DFT results

Compound & Space group & System & Functional & Remark & Result & measured \\
\hline
PbS$_{4}$Sn & P2$_{1}$/c, monoclinic & - & r2SCAN+rVV10 & - & ΔH$_{f}$ -0.37 eV per atom & - \\
Al$_{6}$AuCa & P4/mmm, tetragonal & - & LAK & - & electronic DOS in a window of about ±0.2 eV centered on the Fermi energy 0.157 states/eV per atom & - \\
CuHfSe$_{3}$Tl & Cmcm, orthorhombic & - & GGA-PBEsol & - & mass per unit volume 8.351 g cm⁻³; ⟨d$_{NN}$⟩ 2.590 Å; unit-cell edge length a 3.783 Å; b-axis length 14.41 Å; cell length c 9.974 Å; average Tl-site bond length (12 nearest neighbors) 3.436 Å & a = 3.831, b = 14.409, c = 10.124 Å (single crystal, single-crystal X-ray diffraction, on the paper's own axes) \\
LaNiSi & I41md & - & HSE & - & volume per atom 20.3 A^3/atom & - \\
RhPdZnAl & P4mm & - & GGA-PBEsol & - & resistivity ρ at 300 K 7.3 uOhm cm & - \\
CdMg$_{2}$S$_{3}$ & I$\bar{4}$m2, tetragonal & - & HSE03 & - & computed E$_{gap}$ 3.35 eV & - \\
ordered In$_{0.5}$Al$_{0.5}$P$_{0.75}$Sb$_{0.25}$ & R3m, rhombohedral & - & GGA-PBEsol & - & volume per atom 24.9 A^3/atom & - \\
AlBiS$_{6}$Sb$_{2}$ & R3m, rhombohedral & - & r2SCAN+D3(BJ)-ATM & - & ΔH$_{f}$ -0.53 eV per atom & - \\
Cd$_{3}$Hg$_{2}$MgS$_{6}$ & P3m1, trigonal & ε_[11$\bar{2}$0] = +0.8%, uniaxial & r²SCAN & without LO-TO splitting & top zone-centre optical mode 364 1/cm & - \\
orthorhombic nickel germanide & - & biaxial ε$_{∥}$ = +0.8%, (010) plane & r²SCAN & - & maximum first-shell bond length around germanium 2.496 Å; out-of-plane strain normal to (010) -1.125 % & - \\
MgZnHgCl6 & Cm & - & LDA+U & - & static k value 8.0 & - \\
AlCu$_{2}$Rh & P4/mmm, tetragonal & - & r2SCAN-L & doubtful: it includes the strain energy of another functional's geometry & ΔH$_{f}$ -0.43 eV per atom & - \\